[HSE06] ZrCuSiAs-type LaZnAsO (P4/nmm): calculated smallest direct band-gap energy Eg,dir = 1.35 eV, ρ_calc = 6.41 g/cc, E_hull (compound itself excluded from the hull) = -119 meV/atom [measured: band gap 1.5 eV (tetragonal ZrCuSiAs-type, quoted from earlier work)]
[r2SCAN+rVV10, for the best-conducting or the mean polarisation] trigonal Li6Zn5Mo11N22 (P3m1): lowest plasmon energy (best-conducting or mean polarization) = 1.00 eV